Calculated properties

Formula, Symmetry, Case, Functional, Remark, Result, expt.
Fe3Sn, "P6_3/mmc, #194", +1% [1-100] uniaxial strain, PBEsol+DMFT, -, largest lasting moment of a d shell in the paramagnet 1.678 μB; largest instantaneous moment of a d shell 2.265 μB; mass enhancement of the quasiparticles 4.348, -
Zr3NiGe2Si2, "Pmm2, #25", -, BEEF-vdW, -, calculated band gap 0.00 eV, -
CsRhS2, "R-3m, #166", -, r2SCAN, without LO-TO splitting, highest zone-center phonon 319 cm⁻¹, -
GdSiO, R-3m, -, r2SCAN, doubtful, electron effective mass 0.34 electron masses, -
BaScAlO4, "Imma, #74", -, HSE06, -, lattice constant a 6.221 Å; lattice constant b 6.656 Å; lattice constant c 9.183 Å; density 4.773 g/cm³; mean distance to the nearest neighbour 2.068 Å, -
HgTl2PbBr4, C2/m, "-1.5% biaxial strain in the (100) plane, other dimensions held", HSE06, -, calculated smallest direct gap 2.810 eV, -
hcp Al, P63/mmc, +3.6% shear strain between [0001] and [11-20], HSE06, -, calculated band gap 0.00 eV, "unstrained Al (Fm-3m): band gap = 0 eV (a metal, no gap)"
orthorhombic perovskite CaZrO3, -, "(010) biaxial strain, ε = +1.6%", r2SCAN, -, calculated band gap 4.43 eV, -
Sr3ScPt4, P4/mmm, -, r2SCAN, doubtful, density of states within about 0.2 eV of the Fermi level 0.347 states/eV per atom, -
C7H6ClNO4S, "P-1, #2", -, HSE12, -, calculated smallest direct gap 4.053 eV, -
KBr3, "R-3m, #166", -, HSE06, -, volume 48.1 Å³ per atom, -
CH4N2Se, "P2_12_12, #18", -, HSE06+D3, -, lattice constant b 7.871 Å; lattice constant c 5.707 Å; density 2.132 g/cm³; mean distance to the nearest neighbour 1.158 Å; shortest distance from H to its first shell of neighbours 1.014 Å; longest distance from H to its first shell of neighbours 1.016 Å, -
ordered Hf0.5Ti0.5Au4Zn3, "Cmmm, #65", +1.2% [100] uniaxial strain, PBEsol, -, "density of states within about 0.4 eV of the Fermi level 0.443 states/eV per atom; energy relative to the unstrained cell 0.444 meV/atom; uniaxial stress, positive in tension 0.674 GPa", -
CaNi3Si2, "P6/mmm, #191", +2% biaxial (10-10) strain at constant perpendicular cell length, PET-OMat-S (machine-learned potential), -, "energy relative to the unstrained cell 10.49 meV/atom; mean in-plane stress, positive in tension 5.715 GPa", -
hexagonal HfB2, -, "uniaxial ε_[1-100] = +3%, ε_⊥ = 0", PBEsol, -, "density of states within about 0.2 eV of the Fermi level 0.109 states/eV per atom; energy relative to the unstrained cell 15.24 meV/atom; uniaxial stress, positive in tension 16.80 GPa", -
RuNi5Si6, "Pmm2, #25", -, PBEsol, -, density of states within about 0.4 eV of the Fermi level 0.274 states/eV per atom; shear modulus (Hill average) 92.90 GPa; Young's modulus (Hill average) 241.5 GPa; Poisson's ratio (Hill average) 0.300; longitudinal speed of sound in a polycrystal 6.956 km/s; transverse speed of sound in a polycrystal 3.720 km/s, -
Ag6SnSO8, I41/amd, -, HSE06, -, calculated smallest direct gap 0.527 eV, -
ordered HgS0.75Se0.25, "P-4m2, #115", -, PBEsol, -, calculated band gap 0.00 eV, -
Ce2ZnNiN, "P4/mmm, #123", -, MACE-MPA-0 (machine-learned potential), -, elastic constant C44 20.23 GPa; Poisson's ratio (Hill average) 0.360; longitudinal speed of sound in a polycrystal 4.027 km/s; transverse speed of sound in a polycrystal 1.883 km/s; elastic Debye temperature 239.2 K, -
NbMoS4, P2/m, -, HSE06+D3(BJ), -, calculated band gap 0.00 eV, -
SrCuO6I, P-31c, -1% biaxial strain in the (0001) plane, r2SCAN, "doubtful: the average over energy may be far from the value at the Fermi level itself, and can even change the other way", density of states within about 0.4 eV of the Fermi level 0.552 states/eV per atom, -
β-InSe, P63/mmc, at 2 GPa, LDA, without LO-TO splitting, highest zone-center phonon 240 cm⁻¹, InSe (P63/mmc) at ambient pressure: highest zone-centre phonon = 227 cm⁻¹ (micro-Raman at room temperature)
NiCo6Ge, "P-6m2, #187", -, PET-OMat-S (machine-learned potential), -, elastic constant C44 69.80 GPa; Poisson's ratio (Hill average) 0.307; longitudinal speed of sound in a polycrystal 5.638 km/s; transverse speed of sound in a polycrystal 2.974 km/s; elastic Debye temperature 443.6 K, -
Sc2C, "P-3m1, #164", "(0001) biaxial strain, ε = -2.25%", LDA, -, volume 16.4 Å³ per atom, -